First-principles data

[MACE-MPA-0 (machine-learned potential)] La3ScO6 (P3m1): cell volume per atom = 15.3 Å³/atom
[MACE-MPA-0 (machine-learned potential)] InAlO3 (C2/m): cell volume per atom = 12.2 Å³/atom
[DFT (PBEsol)] BaAl2ZrO6 (R32), at 2 GPa: cell volume per atom = 10.6 Å³/atom
[DFT (PBEsol)] Al2PAs (Cm), +1% uniaxial strain along [100]: cell volume per atom = 21.7 Å³/atom
[SevenNet-l3i5 (machine-learned potential)] ZnSiN2 (R-3m), (0001) biaxial strain, ε = -3%: cell volume per atom = 8.5 Å³/atom
[PET-MAD-S 1.6 (machine-learned potential)] InGaMgO4 (R3m), -0.5% uniaxial strain parallel to [0001]: cell volume per atom = 11.6 Å³/atom
[rev-vdW-DF2] ordered Mg0.5Zn0.5O (R-3m): cell volume per atom = 11.7 Å³/atom
[DFT (LDA)] SnSi5Ge6 (Pmm2), -1.5% uniaxial strain parallel to [010]: cell volume per atom = 21.4 Å³/atom
[DFT (PBEsol)] face-centered cubic Nb: cell volume per atom = 18.1 Å³/atom; vs lab value: Nb (Im-3m): volume 17.98 Å³/atom (diffraction)
[PBE+U] Li4Cr3MnO8 (P-1): cell volume per atom = 9.2 Å³/atom
[DFT (r2SCAN)] Ni3Cu3Al2 (R3m), at 3 GPa: cell volume per atom = 11.3 Å³/atom
[MACE-MPA-0 (machine-learned potential)] Cr3FeO6 (R3), (0001) biaxial strain, ε = -3%: cell volume per atom = 10.0 Å³/atom
[DFT (PBEsol)] HfSiO4 (F-43m), -3.6% uniaxial strain parallel to [111]: cell volume per atom = 22.7 Å³/atom; vs lab value: unstrained HfSiO4 (I41/amd): volume 10.73 Å³/atom (diffraction)
[DFT (PBEsol)] TiNbAlC (P-3m1), -4.5% uniaxial strain parallel to [0001]: cell volume per atom = 13.6 Å³/atom
[LAK] MgGeN2 (R3m), (0001) biaxial strain, ε = +2%: cell volume per atom = 12.5 Å³/atom
[DFT (LDA)] Tl (Im-3m): cell volume per atom = 27.7 Å³/atom; vs lab value: volume 29.25 Å³/atom (diffraction)